Computed values

With r2SCAN+rVV10, we obtain for Pa2RhSb4 (No. 115) a computed band gap of 0.0 eV.

With GGA-PBE, we obtain for Sr7Pt3 (No. 186) a density of 5.64 g/cm³, an energy above competing phases of 23 meV/atom, a cohesive energy of 3.40 eV/atom and a states at Fermi level of 0.45 per eV per atom.

Calculations on Mn2NiBe (No. 99) with r2SCAN+rVV10 yield a volume of 11 Å³ per atom.

With r2SCAN+rVV10, we obtain for ReOF5 (No. 2) a lattice energy of 59.9 kJ/mol.

Calculations on Zn4Sn3ON6 (No. 119) with r²SCAN yield an energy of formation of -0.3 eV per atom.

Calculations on stannous iodide (SnI2) (No. 62) (start: r²SCAN) with G₀W₀@r2SCAN yield a least direct gap by G0W0 from r2SCAN of 3.29 eV and an excess of the least direct gap over the band gap by G0W0 from r2SCAN of 0.15 eV. In experiments on SnI2 (layered 2H-PbI2 type (1T) monolayer, P-3m1), the band gap is 2.94 eV (monolayer, film, scanning tunnelling spectroscopy).

With r²SCAN, we obtain for MnNb2O7 (No. 15) an energy of formation of -2.6 eV per atom.

Calculations on Zr3CoSi3 (C2/m) with r²SCAN yield a density of 6.00 g/cm³, an energy above competing phases of -3 meV/atom, a cohesive energy of 6.04 eV/atom and a states at Fermi level of 0.37 per eV per atom.

Calculations on Heusler ScNi2Ga (compare: mixture) with BEEF-vdW against the same mixture yield an energy in BEEF-vdW above the mixture of its competing phases of -8 meV per atom.

With r²SCAN, we obtain for VWN2 (R3m) a shear modulus of 195 GPa and a Young's modulus of 478 GPa.

With r2SCAN+rVV10, we obtain for RbGeCl3 (R3m) an energy of formation of -1.5 eV per atom.

With r²SCAN, we obtain for zinc titanium nitride (ZnTiN2) (No. 141) a net moment of 0.0 μB per atom.

With r²SCAN, we obtain for Gd3MgN (Pm-3m) a density of 7.08 g/cm³, an energy above competing phases of 12 meV/atom, a cohesive energy of 4.45 eV/atom and a states at Fermi level of 0.70 per eV per atom.

With r²SCAN, we obtain for KMoReO6 (P4/mmm) (no spin) a density of 6.13 g/cm³, a cohesive energy of 5.46 eV/atom and a states at Fermi level of 0.238 per eV per atom.

Calculations on CsCdSbTe2S (No. 36) with r²SCAN yield an energy of formation of -0.7 eV per atom.

Calculations on FeTi2S5 (No. 63) with GGA-PBEsol yield an energy of formation of -1.1 eV per atom.